At the MACE-MPA-0 (machine-learned potential) level, RbMn2AsSe (space group I-4m2) (remark: not the ground state) shows a V/N of 29.0 Å³/atom.

According to GGA-PBE, Pt3Al intermetallic (space group Pm-3m) has an elastic constant C44 of 110.6 GPa, an isotropic Poisson ratio (VRH) of 0.321, a longitudinal acoustic velocity (polycrystalline average) of 4.508 km s⁻¹, a speed of sound (shear waves, polycrystal) of 2.314 km s⁻¹ and a Debye temperature Θ_D from the average sound velocity of 312.4 K.

According to GGA-PBEsol, Sb4S3Te3 (space group Immm) (at 8 GPa) has a density of states within about 0.2 eV of the Fermi energy of 0.503 states/eV per atom.

At the GGA-PBEsol level, Ag3Cu3Sn2 intermetallic (space group Pm) ((100)-plane biaxial strain: +2%, cell clamped out of plane) shows a density of states within about 0.2 eV of the Fermi energy of 0.284 states/eV per atom, a ΔE vs. the undeformed cell of 9.699 meV/atom and a mean in-plane stress σ_∥ (positive = tensile) of 4.540 GPa.

At the GGA-PBEsol level, In3Al3N2As4 (space group P3m1) (at 1 GPa) shows a calculated band gap of 0.00 eV.

According to GGA-PBEsol, IrIn6Si2O8 (space group Fm-3m) (remark: doubtful) has a density of states within about 0.4 eV of the Fermi energy of 0.141 states/eV per atom.

According to GGA-PBEsol, SiGe (space group I-4m2) (uniaxial strain ∥ [110]: +1%) has a mean ε_trans of -0.263 %.

According to AM05, B2 FeRh has a calculated band gap of 0.00 eV.

According to GGA-PBEsol, Sr2RuNbO6 (space group C2/m) has a minimum distance from Nb to its nearest neighbors of 1.975 Å and a distance from Nb to its farthest first-shell neighbor of 1.976 Å.

According to GGA-PBEsol, Na4SSe (space group P4/mmm) (biaxially strained by +1% in the (001) plane) has a ΔE vs. the undeformed cell of 0.392 meV/atom and a mean in-plane stress σ_∥ (positive = tensile) of 0.562 GPa.

According to MACE-MPA-0 (machine-learned potential), akimotoite (MgSiO3) (space group R-3) (+1.5% biaxial strain in the (0001) plane) has a lowest Γ-point phonon frequency excluding acoustic modes (imaginary reported as negative) of 260.1 1/cm.

Experimentally, WSnO4 (Pnna) has a volume of 13.65 Å³/atom (diffraction). According to r²SCAN, WSnO4 (space group Pnna) has a V/N of 13.8 Å³/atom.

At the GGA-PBEsol level, Au3Ag2Cu2In2 intermetallic (space group P3m1) shows an enthalpy of formation of -0.06 eV atom⁻¹.

According to r²SCAN, Ag2TiMoO6 (space group P4/mmm) (remark: doubtful) has a density of states within about 0.2 eV of the Fermi energy of 0.137 states/eV per atom.

According to GGA-PBE, Sn2CO6 (space group C222) has a m_e* of 0.48 m0.

In experiments on InP (P63mc), the band gap is 1.42 eV (nanostructure, 300 K, photoluminescence). According to WC, InP (indium phosphide) (space group P63mc) (constrained to the InAs lattice) (remark: doubtful: the gap is so narrow that the bands may be crossed or inverted) has a calculated minimum direct energy gap of 0.061 eV.

At the PBE+D4 level, MgZn4S5 (magnesium zinc sulfide) (space group R3m) ((0001)-plane biaxial strain: +3%, cell clamped out of plane) shows a m_e* of 0.17 m0.

According to HSE, spinel Co2AlO4 has a net spin moment of 1.00 μ_B/atom.

At the SevenNet-l3i5 (machine-learned potential) level, MgHg2ZnSe4 (magnesium mercury zinc selenide) (space group I-42m) shows a V/N of 28.1 Å³/atom.

According to DFT-LDA, Al2AsSb (space group R3m) has a lowest Γ-point phonon frequency excluding acoustic modes (imaginary reported as negative) of 58.76 1/cm.

According to PBE+D3(BJ), CsRbSn2Br6 (cesium rubidium tin bromide) (space group P4/mmm) has a calculated minimum direct energy gap of 0.652 eV.

When unstrained Si3N4 (P31c) is measured, the volume is 10.49 Å³/atom (diffraction). At the GFN1-xTB (tight binding) level, α-Si3N4 (space group P31c) (-1.6% uniaxial strain along [11-20]) shows a V/N of 11.3 Å³/atom.

According to GGA-PBE, LiLaRu2O6 (space group P4/mmm) (at 10 GPa) has a calculated band gap of 0.00 eV.

According to r²SCAN, W3Ru intermetallic (space group P2/m) has a lattice parameter along the a axis of 2.746 Å, a length of lattice vector b of 4.412 Å, a c-axis lattice parameter of 5.189 Å, a ρ of 17.53 g/cm3, a mean nearest-neighbor separation of 2.692 Å and a β (conventional cell) of 100.5 deg.

At the GGA-PBE level, Sn7C (tin carbide) (space group P-43m) shows a calculated band gap of 0.00 eV.

According to GGA-PBEsol, Ga3AlP4 (gallium aluminum phosphide) (space group Amm2) (biaxially strained by -1.5% in the (001) plane) has a static ε_r of 12.0.

According to GGA-PBEsol, ScCu2 (space group I4/mmm) (at 2.5 GPa) has a dilatation ΔV/V of -2.081 %.

According to PET-OMAD-S+D3(BJ) (machine-learned potential), SrBaTi2O6 (strontium barium titanium oxide) (space group P4/mmm) has a V/N of 11.9 Å³/atom.

According to r²SCAN, CdZnSn4O10 (cadmium zinc tin oxide) (space group Amm2) has a calculated minimum direct energy gap of 1.497 eV.

According to DFT-LDA, Mo2TaNbO8 (molybdenum tantalum niobium oxide) (space group Cmm2) (biaxially strained by -4.5% in the (001) plane) has a lattice parameter along the a axis of 6.565 Å, a length of lattice vector b of 6.577 Å, a c-axis lattice parameter of 5.984 Å, a ρ of 7.632 g/cm3, a mean nearest-neighbor separation of 1.929 Å and a minimum distance from O to its nearest neighbors of 1.863 Å.

According to SCAN, Se (space group C2/m) (at 1.5 GPa) (remark: doubtful: it includes the strain energy of another functional's geometry) has an enthalpy relative to the P3121 phase of 145.2 meV/atom.

At the GGA-PBEsol level, Fe3Pd4Pt intermetallic (space group I4/mmm) (constrained to the Fe3Co4Pt lattice) shows a net spin moment of 1.15 μ_B/atom.